Computed values

| Crystal | Space group | Theory | Remark | Energy of formation [eV per atom] | experiment |
|---|---|---|---|---|---|
| BiIn2LaSe4 | #10 | rSCAN | doubtful: it includes the strain energy of another functional's geometry | -0.97 | - |
| Al3Cu2Rh | #123 | TM | doubtful: it includes the strain energy of another functional's geometry | -0.48 | - |
| Rh6HfSiP3 | #174 | LAK | doubtful: it includes the strain energy of another functional's geometry | -0.85 | - |
| Cd4Rb2Cs2Sb3As | #107 | r2SCAN meta-GGA | - | -0.52 | - |
| Zn2AuNi3 | #123 | rMS-RPBEl | doubtful: it includes the strain energy of another functional's geometry | -0.13 | - |
| Co3VSe4 | #215 | r2SCAN meta-GGA | - | -0.33 | - |
| BiCu6SbTe8 | #38 | HSE06 hybrid DFT | doubtful: it includes the strain energy of another functional's geometry | -0.14 | - |
| Pd2BaP4 | #139 | r2SCAN+rVV10 | doubtful: it includes the strain energy of another functional's geometry | -0.76 | - |
| TiZrO4 | #12 | r2SCAN meta-GGA | - | -3.52 | TiZrO4 (alloy, Pbcn): formation enthalpy -2024 kJ/mol (298.15 K, oxide-melt solution calorimetry) |
| ZrGe | Pnma | BEEF-vdW | doubtful: it includes the strain energy of another functional's geometry | -0.76 | - |
| Pb3MgS2SeTe | #107 | DFT (PBEsol) | - | -0.61 | - |
| FeRu3Sc4 | #139 | r2SCAN meta-GGA | - | -0.45 | - |
| Sc8As2Se5S | #71 | PET-OMAD-S (machine-learned potential) | - | -1.70 | - |
| Pb7S5SeTe | #44 | r2SCAN meta-GGA | - | -0.64 | - |
| Ni2Pt5Co2Fe | #10 | PET-OMat-S (machine-learned potential) | - | -0.14 | - |
| Ni2Co2GeSi3 | #42 | r2SCAN meta-GGA | doubtful: it includes the strain energy of another functional's geometry | -0.28 | - |
| AlY3N4 | #221 | AM05 | doubtful: it includes the strain energy of another functional's geometry | -1.34 | - |
| Ti4RhPd | P4/mmm | DFT (PBEsol) | - | -0.55 | - |
| SnY2N | #194 | PET-OMat-S (machine-learned potential) | - | -1.22 | - |
| GaInS3 | #169 | PET-OMAD-S (machine-learned potential) | - | -0.65 | - |
| Al4PdY5 | #123 | vdW-DF2 | doubtful: it includes the strain energy of another functional's geometry | -0.53 | - |
| Zn2Hg2MgTe5 | #160 | DFT (PBEsol) | - | -0.36 | - |
| Mg6Hg4S2TeSe7 | #6 | r2SCAN meta-GGA | - | -0.96 | - |
| In4HgSe3 | Pmn21 | r2SCAN meta-GGA | - | -0.41 | - |
| ZrMgLi2Se3S | #6 | PET-MAD-S 1.6 (machine-learned potential) | - | -1.56 | - |
| Ti3B4 | #71 | DFT (PBEsol) | - | -0.99 | - |
| Cd6SO5 | #146 | r2SCAN meta-GGA | - | -1.09 | - |
| Sc4C3 | #220 | AM05 | doubtful: it includes the strain energy of another functional's geometry | -0.56 | - |
| BiInPt2Ti2 | #122 | r2SCAN meta-GGA | - | -0.73 | - |
| Cu3Ag4 | #12 | HSE06 hybrid DFT | doubtful: it includes the strain energy of another functional's geometry | 0.06 | - |
| Y5S6 | #12 | r2SCAN meta-GGA | - | -2.39 | - |
| SnW3V5 | #44 | r2SCAN meta-GGA | - | 0.04 | - |